Calculated properties

With MACE-MPA-0 (machine-learned potential), we obtain for PtCo₂Fe₂ (space group I4mm, no. 107) (remark: doubtful: it relaxed to a cell whose proportions differ from the given one's by over 8%) a cell volume per atom of 12.5 Å3/atom.
With PBE+U, we obtain for Gd2Au6Tl3 (space group R-3c) a cell volume per atom of 23.8 Å3/atom.
With EAM (force field), we obtain for WFe₇ (space group Im3̄m, no. 229) a cell volume per atom of 12.1 Å3/atom.
Experiment gives AlTaO4 (C2/m) a volume of 11.73 Å³/atom (diffraction). With MACE-MPA-0 (machine-learned potential), we obtain for aluminum tantalate (space group Cmmm, no. 65) a cell volume per atom of 10.6 Å3/atom.
With GGA-PBE, we obtain for Ag2AuBi (space group F-43m) a cell volume per atom of 21.2 Å3/atom.
When ZrO2 (P42/nmc) is measured, the volume is 11.16 Å³/atom (diffraction). With GGA-PBE, we obtain for zirconia (space group P4₂/nmc, no. 137) a cell volume per atom of 11.6 Å3/atom.
Calculations on In2GaN3 (space group P3m1) with GFN1-xTB (tight binding) yield a cell volume per atom of 15.7 Å3/atom.
With GGA-PBEsol, we obtain for WGa₃Al₃O₁₂ (space group R3, no. 146) a cell volume per atom of 9.6 Å3/atom.
In experiments on Y2Pd2Pb (P4/mbm), the volume is 21.95 Å³/atom (diffraction). With PET-OMat-S (machine-learned potential), we obtain for Y2Pd2Pb (space group P4/mbm) a cell volume per atom of 22.9 Å3/atom.
With PBE+D3(BJ), we obtain for GaB3N2As2 (space group Cm) a cell volume per atom of 12.9 Å3/atom.
As measured, HfSiO4 (I41/amd) has a volume of 10.73 Å³/atom (diffraction). Calculations on hafnium silicate (space group P3̄m1, no. 164) with GGA-PBEsol yield a cell volume per atom of 22.7 Å3/atom.
Experiment gives TlMgLi2 (Fm-3m) a volume of 19.68 Å³/atom (diffraction). With PET-MAD-S 1.6 (machine-learned potential), we obtain for TlMgLi₂ (space group Fm3̄m, no. 225) a cell volume per atom of 18.7 Å3/atom.
Calculations on SiGe (space group R-3m) with GGA-PBEsol yield a cell volume per atom of 21.3 Å3/atom.
When unstrained RhY (Pm-3m) is measured, the volume is 19.77 Å³/atom (diffraction). Calculations on B2 RhY (under uniaxial strain of -2.25% in the [001] direction) with LDA yield a cell volume per atom of 18.8 Å3/atom.
With PBE+D3(BJ), we obtain for ScTe₂Sb₃Se (space group R3m, no. 160) a cell volume per atom of 27.9 Å3/atom.
When AgCuS (Cmcm) at ambient pressure is measured, the volume is 18.00 Å³/atom (diffraction). Calculations on AgCuS (space group Cmcm) (at 5 GPa) with LDA yield a cell volume per atom of 15.5 Å3/atom.